DFT results

compound & space group & case & functional & volume [Å³/atom] & measured \\
\hline
rock-salt scandium monoselenide & - & (111) biaxial strain, ε = -4.5% & WC & 19 & unstrained ScSe (Fm-3m): volume = 20.09 Å³/atom (diffraction) \\
ScHf3C2Te2 & P-3m1 & P-3m1 order with 0% unlike pairs & r2SCAN & 18 & - \\